Simulation summary

HgIn (R-3m), (0001) in-plane biaxial strain of -1.2%
functional: r2SCAN+SOC
remark: doubtful
strain-induced change in total energy: 0.879 meV atom⁻¹

ZrSSe, nanosheet, +2% equibiaxial in-plane strain
functional: PET-OMat-S (machine-learned potential)
minimum optical phonon frequency ω_min at the Γ point (imaginary modes negative): 88.30 cm-1

In4Al2P5Sb (Cm)
functional: PET-MAD-S 1.6 (machine-learned potential)
K0: 64 GPa

AlB2-type TiB2 (P6/mmm)
functional: rev-vdW-DF2
average volume per atom: 8.5 Å3/atom
measured: volume = 8.59 Å³/atom (diffraction)

InSbSeTe2 (C2/m)
functional: PBE+D3(BJ)
crystal density: 6.535 g/cm^3
average nearest-neighbor distance: 2.927 Å
length of lattice vector a: 19.47 Å
unit cell dimension b: 4.161 Å
unit cell dimension c: 7.218 Å
conventional-cell β: 97.25 degrees

Mg2Ni3O8 (P63mc)
functional: HSE06
calculated energy gap: 2.02 eV

AgCrSe2 (R3m)
functional: r2SCAN
net magnetic moment μ: 0.75 μB per atom
measured: saturation moment per atom = 0.7 μB (hexagonal delafossite-type, polar R3m, single crystal, in a saturating field, pulsed-field magnetization)

cubic perovskite CsCaCl3 (Pm-3m)
functional: r2SCAN
remark: without LO-TO splitting
ω_max(Γ): 270 cm-1

Ba3HfZr2O9 (P4/mmm)
functional: MACE-MPA-0 (machine-learned potential)
C44: 80.47 GPa
Poisson's ratio (Voigt–Reuss–Hill average): 0.256
vL (polycrystal): 6.384 km/s
polycrystalline transverse sound velocity: 3.656 km/s
elastic-constant Debye temperature TD: 487.8 K

ordered Hf0.5Ti0.5NF (P-4m2)
functional: rVV10
hole effective mass (harmonic mean over directions): 1.130 m₀

Si2CGe (Cm), (010) in-plane biaxial strain of -2.4%
functional: PBEsol
average volume per atom: 14.5 Å3/atom

V2S3Se (P-6m2), +3% biaxial strain in the (0001) plane
functional: LDA
density of states N(E) averaged over approximately EF ± 0.4 eV: 0.666 states/eV per atom
DOS spin polarization near EF: -11.76 %
maximum local spin moment: 0.621 Bohr magnetons